Simulation summary

## ZrAg<sub>2</sub>BaTeS<sub>2</sub>Se (P1)
EV93 results
remark: doubtful
directionally averaged hole effective mass (harmonic mean): 0.750 m₀

## Cr<sub>2</sub>OSBr<sub>2</sub> (Pmmn), at a pressure of 0.5 GPa
r2SCAN+rVV10 results
d<sub>max</sub> from Cr to its first coordination shell: 2.495 Å
(V − V<sub>0</sub>)/V<sub>0</sub>: -1.761 %

## CCl3F3Si (C2/m), at 2 GPa
LDA results
computed smallest direct gap: 5.434 eV

## Sb2SeO6 (Ccce)
MACE-MPA-0 (machine-learned potential) results
min. optical phonon freq. at Γ (imag. as negative): -137.9 cm^-1

## PdPtRhCr (P4mm), (100) biaxial strain, ε = -3%
r²SCAN results
V/N: 13.7 Å³/atom

## AgRuF<sub>6</sub> (P-31c), at a pressure of 20 GPa
PBEsol results
remark: doubtful: the gap is so narrow that the bands may be crossed or inverted
computed band gap E<sub>g</sub>: 0.13 eV

## GaLiK<sub>2</sub>F<sub>6</sub> (Fm-3m), at a pressure of 2.5 GPa
PBEsol results
V/N: 12.1 Å³/atom

## TaNb3B4 (Pm-3m)
r²SCAN results
V/N: 12.2 Å³/atom

## B7NSb6 (I-4m2)
r2SCAN+D3(BJ) results
remark: doubtful: it includes the strain energy of another functional's geometry
E<sub>form</sub>: 0.52 eV atom⁻¹

## PbMo<sub>3</sub>Nb<sub>3</sub>Ge (R3)
vdW-DF3-opt1 results
V/N: 16.8 Å³/atom

## PdPtCo<sub>2</sub> (Pmmm)
N12 results
total magnetic moment per atom: 1.06 Bohr magnetons per atom

## L10 IrTi
TPSS results
V/N: 14.8 Å³/atom
expt.: volume 15.21 Å³/atom (diffraction)

## Hf<sub>3</sub>Cd<sub>2</sub>O<sub>8</sub> (C2/m)
HSE06 results
remark: doubtful: it includes the strain energy of another functional's geometry
E<sub>form</sub>: -2.86 eV atom⁻¹

## HgMgCa<sub>2</sub>P<sub>4</sub> (I-4m2)
SOGGA results
remark: doubtful: it includes the strain energy of another functional's geometry
E<sub>form</sub>: -0.54 eV atom⁻¹

## Pb<sub>2</sub>Co<sub>2</sub>Ir<sub>2</sub>FeMn (P-4m2)
BEEF-vdW results
computed band gap E<sub>g</sub>: 0.00 eV

## TaW<sub>2</sub>HfC<sub>4</sub> (C2/m)
PBEsol results
near-Fermi-level density of states (DOS, window half-width ≈ 0.2 eV): 0.258 states/eV per atom

## Np<sub>2</sub>KS<sub>6</sub> (Immm)
PBEsol results
near-Fermi-level density of states (DOS, window half-width ≈ 0.2 eV): 1.355 states/eV per atom
degree of spin polarisation around E<sub>F</sub>: 99.93 %
largest atomic spin magnetic moment: 3.479 μB

## Fe<sub>5</sub>CuSe<sub>8</sub> (F-43m)
r²SCAN results
remark: doubtful: the cell isn't fully relaxed
total magnetic moment per atom: 1.13 Bohr magnetons per atom

## PbGeSi<sub>4</sub>N<sub>8</sub> (I-4)
HSE06 results
stiffness matrix element C33: 303.6 GPa
stiffness matrix element C44: 160.1 GPa
polycrystalline Poisson's ratio ν (Hill average): 0.284
polycrystalline longitudinal sound velocity: 8.396 km s⁻¹
transverse acoustic velocity v<sub>T</sub> in polycrystalline form: 4.613 km s⁻¹
Debye temperature from elastic constants: 691.9 K

## Pt<sub>4</sub>MgEu<sub>3</sub> (P4/mmm)
PBEsol results
density ρ: 12.97 g cm⁻³
average distance from each atom to its closest neighbor: 2.941 Å
a-axis length: 3.423 Å
c-axis lattice parameter: 13.77 Å
mean distance d<sub>avg</sub> of the 8 nearest atoms from the Mg site: 2.803 Å

## Mg<sub>2</sub>SrSb<sub>2</sub>O<sub>8</sub> (R-3), (0001) biaxial strain, ε = +1.5%
HSE06 results
conduction-band effective mass: 0.39 m₀

## 1T-TiS<sub>2</sub>, uniaxial strain ∥ [0001]: +2%
r2SCAN+D3(BJ) results
remark: doubtful: the gap is so narrow that the bands may be crossed or inverted
computed smallest direct gap: 0.631 eV

## Ni<sub>4</sub>Y<sub>2</sub>MgSi<sub>3</sub> (P-4m2), biaxially strained by +1.5% in the (110) plane, cell otherwise fixed
HSE06 results
near-Fermi-level density of states (DOS, window half-width ≈ 0.2 eV): 0.401 states/eV per atom

## C<sub>7</sub>H<sub>5</sub>Br<sub>2</sub>NO<sub>2</sub> (P-1), uniaxial strain ∥ [001]: -3%
r2SCAN+D3(BJ) results
directionally averaged hole effective mass (harmonic mean): 2.820 m₀

## Co<sub>6</sub>WTa (I4mm)
PBEsol results
V/N: 11.4 Å³/atom

## SnHfS<sub>4</sub> (C2/m)
r2SCAN+D3(BJ) results
V/N: 22.8 Å³/atom

## Sn<sub>2</sub>TiHfS<sub>8</sub> (P3m1)
HSE06+D3(BJ) results
computed band gap E<sub>g</sub>: 1.37 eV

## LiSeAsS (Cm)
optPBE-vdW results
E<sub>form</sub>: -0.68 eV atom⁻¹

## Zn<sub>2</sub>AuGe (P4/mmm)
PBEsol results
near-Fermi-level density of states (DOS, window half-width ≈ 0.2 eV): 0.317 states/eV per atom
average band velocity magnitude at E<sub>F</sub>: 10.24 10⁵ m/s

## Ti3Se5 (C2/c)
GFN1-xTB (tight binding) results
near-Fermi-level density of states (DOS, window half-width ≈ 0.4 eV): 2.430 states/eV per atom

## LaV2Si2C (P4/mmm)
r²SCAN results
near-Fermi-level density of states (DOS, window half-width ≈ 0.2 eV): 0.580 states/eV per atom

## orthopyroxene MgGeO<sub>3</sub>, (001) biaxial strain, ε = -1.5%
PBEsol results
conduction-band effective mass: 0.37 m₀